Crystal, Space group, System, Theory, Remark, Result, experiment
PbCaZr2O6, I-42m, -, DFT (PBE), -, mean atomic volume 13.9 A^3/atom, -
Ta2WMo2, I4mm, +0.75% biaxial strain in the (001) plane, PET-OMat-S (machine-learned potential), -, mean atomic volume 16.9 A^3/atom, -
Li2TaNbO6, R-3, -, DFT (PBEsol), -, hole eff. mass (directional harmonic avg.) 1.843 m0, -
Zr2TiMoSe8, P2/m, -1.5% uniaxial strain along [010], PBE+D3(BJ), "doubtful: the average over energy may be far from the value at the Fermi level itself, and can even change the other way", electronic DOS in a window of about ±0.4 eV centered on the Fermi energy 0.460 states/eV per atom, -
rock-salt CaTe, Fm-3m, -, HSE06 hybrid DFT, -, theoretical energy gap 2.26 eV, optical gap = 4.1 eV
SnGeSi4, P3m1, -1.5% uniaxial strain along [1-100], MACE-MPA-0 (machine-learned potential), -, "E(ε) − E(0) 1.519 meV per atom; σ (uniaxial, tension positive) -1.384 GPa", -
HgCd3S2Se2, P3m1, +2% biaxial strain in the (0001) plane, DFT (PBEsol), doubtful: the gap is so narrow that the bands may be inverted, electron effective mass 0.03 m0, -
SnSi2C3, Cm, +0.75% biaxial strain in the (001) plane, r2SCAN meta-GGA, -, hole eff. mass (directional harmonic avg.) 0.434 m0, -
W2SiC, P4/mmm, -, DFT-LDA, -, electronic DOS in a window of about ±0.2 eV centered on the Fermi energy 0.601 states/eV per atom; mean Fermi velocity ⟨vF⟩ 4.984 10⁵ m/s, -
HfZrN2, P4/mmm, -, DFT (PBEsol), -, electronic DOS in a window of about ±0.2 eV centered on the Fermi energy 0.310 states/eV per atom, -
Ca6SnGeO2, P4/mmm, -, PBE+D3(BJ), without LO-TO splitting, highest Γ-point phonon frequency 365 cm⁻¹, -
Sc2InN3, C2/m, -, DFT (PBEsol), doubtful: it includes the strain energy of another functional's geometry, ΔEf -1.29 eV atom⁻¹, -
Be3Zn3S4Se2, Cm, -, DFT (PBE), -, shortest S–neighbor distance in the first coordination shell 2.091 Å; largest S–ligand distance in the first coordination shell 2.376 Å, -
B2NAs, P-6m2, -, r2SCAN+rVV10, -, mean atomic volume 14.6 A^3/atom, -
WMo3, P2/m, -, PET-OMat-S (machine-learned potential), -, modulus of rigidity (Hill average) 120.5 GPa; Young's modulus (Voigt–Reuss–Hill average) 313.0 GPa; Hill-averaged Poisson ratio 0.299; longitudinal wave velocity of the polycrystalline aggregate 5.838 km/s; transverse acoustic velocity vT in polycrystalline form 3.126 km/s; ΘD (elastic) 413.5 K, -
CeO, R3m, at 6 GPa, DFT (PBEsol), not the ground state, (V − V0)/V0 -5.546 %, -